Compound & Symmetry & Case & Method & Remark & Result & expt. \\
\hline
α-tin & Fd-3m & at 6 GPa & PBEsol & - & density of states at the Fermi level 0.016 states/eV per atom & - \\
trigonal ordered In$_{0.25}$Ga$_{0.75}$Se & P3m1 & -0.5% biaxial strain in the (0001) plane & HSE06@PBE & - & computed band gap 1.35 eV & - \\
orthorhombic HgB$_{2}$CGe & Pmn2$_{1}$ & - & PBEsol & - & formation energy 0.52 eV per atom & - \\
PtTe & R-3m & - & PBE+D3(BJ) & - & lattice constant a 3.965 Å; lattice constant c 19.67 Å; density 12.00 g/cm³; mean distance to the nearest neighbour 2.605 Å; shortest distance from Te to its first shell of neighbours 2.605 Å; longest distance from Te to its first shell of neighbours 2.605 Å & a = 3.963, c = 19.98 Å (diffraction) \\
rhombohedral AuSbS$_{2}$ & R-3m & - & HSE06 & - & computed band gap 0.00 eV & - \\
AuAlTe2 & P-6m2 & at 2 GPa & LDA & - & lattice constant a 4.430 Å; lattice constant c 19.40 Å; density 7.239 g/cm³; mean distance to the nearest neighbour 2.635 Å; mean distance from the Al site to its first shell of neighbours 2.669 Å & - \\
trigonal MoHfCN & P3m1 & -1% biaxial strain in the (0001) plane & LAK & - & density of states within about 0.2 eV of the Fermi level 0.356 states/eV per atom; mean Fermi velocity 3.613 10⁵ m/s & - \\
MnCrO4 & - & sheet, on the lattice of FeCrO4 & PBEsol & doubtful & largest spin moment on one atom 2.799 μB & - \\
monoclinic Sn$_{3}$CGe$_{2}$ & Cm & - & PET-MAD-S 1.6 (machine-learned potential) & - & volume 24.0 Å³ per atom & - \\
orthorhombic SnSi$_{2}$O$_{6}$ & C222 & - & LDA & - & computed smallest direct gap 3.366 eV & - \\
tetragonal ordered Sc$_{0.5}$In$_{0.5}$N & P4/mmm & - & PBE & - & mean electron effective mass 0.09 electron masses & - \\
stannite-type silver zinc tin sulfide & - & -1.5% biaxial strain in the (110) plane & PBEsol & - & lattice constant a 5.477 Å; lattice constant c 11.70 Å; density 4.999 g/cm³; mean distance to the nearest neighbour 2.377 Å; shortest distance from Zn to its first shell of neighbours 2.323 Å; longest distance from Zn to its first shell of neighbours 2.343 Å & unstrained Ag2ZnSnS4 (pirquitasite, I-4): density 4.822 g/cm³ (calculated from X-ray cell, X-ray diffraction); unstrained Ag2ZnSnS4 (pirquitasite, stannite type, I-42m): a = 5.786, c = 10.829 Å \\
monoclinic ZrHfBaCaO$_{6}$ & Pm & +2% uniaxial strain along [100] & r²SCAN & - & volume 14.3 Å³ per atom & - \\
monoclinic SbGa$_{3}$N$_{2}$AsP & Cm & - & MACE-MPA-0 (machine-learned potential) & - & lowest optical phonon at the zone centre (negative if imaginary) 47.21 cm⁻¹ & - \\
tetragonal strontium lanthanum gallate (SrLaGaO$_{4}$) & I4mm & -1% uniaxial strain along [110] & PBE0@PBE & - & computed band gap 5.94 eV & - \\
phenacite-type germanium nitride & - & +0.75% uniaxial strain along [1-100] & B3LYP & - & computed band gap 4.00 eV & - \\
palladium (Pd) & - & - & PBEsol & - & density of states within about 0.2 eV of the Fermi level 2.115 states/eV per atom; mean Fermi velocity 2.986 10⁵ m/s; shear modulus (Hill average) 53.96 GPa; Young's modulus (Hill average) 148.8 GPa; elastic constant C11 247.4 GPa; elastic constant C12 184.1 GPa & shear modulus 46.1 GPa (fcc), Young's modulus 121 GPa (isotropic mean value), C11 224.5 GPa (single crystal), C12 176.1 GPa (0 K, low-temperature limit) \\
tetragonal CoFeMn & I4mm & +2% uniaxial strain along [100], other dimensions held & PBEsol & - & mean distance to the nearest neighbour 2.430 Å; shortest distance from Co to its first shell of neighbours 2.421 Å; longest distance from Co to its first shell of neighbours 2.449 Å & - \\
hexagonal Na$_{3}$Cl$_{2}$Br & P-6m2 & -1.5% biaxial strain in the (0001) plane & PW91 & - & energy relative to the unstrained cell 1.866 meV/atom; mean in-plane stress, positive in tension -0.831 GPa & - \\
trigonal ordered ZnSe$_{0.5}$Te$_{0.5}$ & P3m1 & - & HSE06@PBE & - & computed band gap 1.36 eV & ZnSe0.5Te0.5 (alloy, F-43m): band gap 2.3 eV \\
SnSi2Ge3 & I-4m2 & - & r²SCAN & - & volume 23.5 Å³ per atom & - \\
trigonal MoW$_{2}$NbS$_{8}$ & P3m1 & - & LDA & - & density of states within about 0.4 eV of the Fermi level 0.198 states/eV per atom & - \\
rutile tin dioxide & - & +2% biaxial strain in the (001) plane, other dimensions held & PBE & - & computed smallest direct gap 0.624 eV & unstrained SnO2 (rutile, P42/mnm): band gap 3.7 eV (0 K) \\
trigonal MoSiC$_{2}$ & P3m1 & +1.5% biaxial strain in the (0001) plane, other dimensions held & PBEsol & - & density of states within about 0.2 eV of the Fermi level 0.448 states/eV per atom & - \\